Simulation summary

Q: What does PET-OMat-S (machine-learned potential) give for MgHgZn2Se4 [P-4m2] (-3% biaxial strain in the (001) plane) (remark: without LO-TO splitting)?
A: The ω_max(Γ) is 321 1/cm.

Q: What does GGA-PBEsol give for D022-GaMn₃ [I4/mmm] (-1% strain applied along the [001] axis) (remark: without LO-TO splitting)?
A: The ω_max(Γ) is 279 1/cm.

Q: What does HSE give for In₄GeS₃ [I4/mmm] (remark: without LO-TO splitting)?
A: The ω_max(Γ) is 215 1/cm.

Task: estimate the GGA-PBEsol result for CaFeO2 [P4/mmm] (remark: without LO-TO splitting).
Answer: ω_max(Γ) 612 1/cm

Q: What does GGA-PBEsol give for Zn₃Cd₃S₂Te₄ [P3m1] ([1-100], [0001] shear strain component = +2.25%) (remark: without LO-TO splitting)?
A: The ω_max(Γ) is 307 1/cm.

Q: What does GGA-PBEsol give for Zn₃Cd₄S₆Se [R3m] (-0.5% biaxial strain parallel to (0001)) (remark: without LO-TO splitting)?
A: The ω_max(Γ) is 333 1/cm.

Q: What does MACE-MPA-0 (machine-learned potential) give for NiPt₂Fe [P4/mmm] (remark: without LO-TO splitting)?
A: The ω_max(Γ) is 207 1/cm.

Q: What does r²SCAN give for zinc-blende Si₀.₅Ge₀.₅ (remark: without LO-TO splitting)?
A: The ω_max(Γ) is 416 1/cm.
Measurements on Si0.5Ge0.5 (diamond-type random alloy, Fd-3m) find a highest zone-centre phonon of 490 cm⁻¹ (film, 300 K, Raman scattering).

Q: What does rigid-ion Morse (force field) give for Ca3ZnO4 [Cmmm] (remark: without LO-TO splitting)?
A: The ω_max(Γ) is 638 1/cm.

Q: What does GGA-PBEsol give for NiIr [P4/mmm] (remark: without LO-TO splitting)?
A: The ω_max(Γ) is 255 1/cm.

Task: estimate the HSE result for V4MoAl [P4/mmm] (at 6 GPa) (remark: without LO-TO splitting).
Answer: ω_max(Γ) 367 1/cm

Q: What does PET-MAD-S 1.6+D3(BJ) (machine-learned potential) give for HgB2C8N8 [P-3m1] (+1.5% biaxial strain in the (0001) plane) (remark: without LO-TO splitting)?
A: The ω_max(Γ) is 2202 1/cm.

Q: What does GGA-PBEsol give for α-Al₂SrO₄ (remark: without LO-TO splitting)?
A: The ω_max(Γ) is 873 1/cm.

Task: estimate the GGA-PBEsol result for CdPb₄S₃Se₂ [I4mm] (remark: without LO-TO splitting).
Answer: ω_max(Γ) 210 1/cm

Task: estimate the GGA-PBEsol result for InPtCa₂N [P4/mmm] (remark: without LO-TO splitting).
Answer: ω_max(Γ) 724 1/cm

Task: estimate the MACE-MPA-0 (machine-learned potential) result for TiW₂Ta [Imm2] (keeping the TaW₂Mo lattice) (remark: without LO-TO splitting).
Answer: ω_max(Γ) 263 1/cm

Q: What does GGA-PBEsol give for MgHgZn3Se5 [R3m] (remark: without LO-TO splitting)?
A: The ω_max(Γ) is 312 1/cm.

Q: What does MACE-MPA-0 (machine-learned potential) give for NiMnTaTi [F-43m] (keeping the TiTaMnIr lattice) (remark: without LO-TO splitting)?
A: The ω_max(Γ) is 198 1/cm.

Task: estimate the GGA-PBEsol result for Ga₂CdO₄ [P-42m] (remark: without LO-TO splitting).
Answer: ω_max(Γ) 658 1/cm

Task: estimate the HSE result for AuMgF₄ [P2₁/c] (remark: without LO-TO splitting).
Answer: ω_max(Γ) 489 1/cm

Q: What does r²SCAN give for PtCuIr₂ [Fm-3m] (remark: without LO-TO splitting)?
A: The ω_max(Γ) is 193 1/cm.

Q: What does r²SCAN give for Ga₃Y₂N₅ [Imm2] (remark: without LO-TO splitting)?
A: The ω_max(Γ) is 747 1/cm.

Task: estimate the r2SCAN+D3(BJ) result for BaHOI [P6₃mc] (remark: without LO-TO splitting).
Answer: ω_max(Γ) 3726 1/cm

Task: estimate the PET-OMAD-S (machine-learned potential) result for ordered Hg₀.₈Cd₀.₂Te [I-4m2] (remark: without LO-TO splitting).
Answer: ω_max(Γ) 147 1/cm
In experiments on Hg0.8Cd0.2Te (alloy, F-43m), the highest zone-centre phonon is 154.2 cm⁻¹ (film, 30 K, far-infrared reflectivity).

Task: estimate the r²SCAN result for TiHgCu₂Te₄ [I-42m] (remark: without LO-TO splitting).
Answer: ω_max(Γ) 282 1/cm

Task: estimate the GGA-PBEsol result for NaRbTe [P-62m] (remark: without LO-TO splitting).
Answer: ω_max(Γ) 123 1/cm

Q: What does vdW-DF-cx give for Sr₂TeI₂ [P-3m1] (+2% biaxial strain parallel to (0001), zero out-of-plane strain) (remark: without LO-TO splitting)?
A: The ω_max(Γ) is 150 1/cm.

Task: estimate the HSE result for SnCu₄ [I4/m] (-0.8% biaxial strain parallel to (001)) (remark: without LO-TO splitting).
Answer: ω_max(Γ) 193 1/cm

Q: What does r²SCAN give for Pt₃TiZr₂GeSi₂ [Imm2] (remark: without LO-TO splitting)?
A: The ω_max(Γ) is 337 1/cm.

Q: What does PET-MAD-S 1.6 (machine-learned potential) give for alpha-quartz GeO₂ [P3₁21] (remark: without LO-TO splitting)?
A: The ω_max(Γ) is 932 1/cm.
Measurements on it find a highest zone-centre phonon of 960 cm⁻¹ (Raman).

Task: estimate the HSE result for Cu2InAlSe3S [P1] (remark: without LO-TO splitting).
Answer: ω_max(Γ) 407 1/cm

Q: What does GGA-PBEsol give for Al₂In₃P₂Sb₃ [R3m] (remark: without LO-TO splitting)?
A: The ω_max(Γ) is 331 1/cm.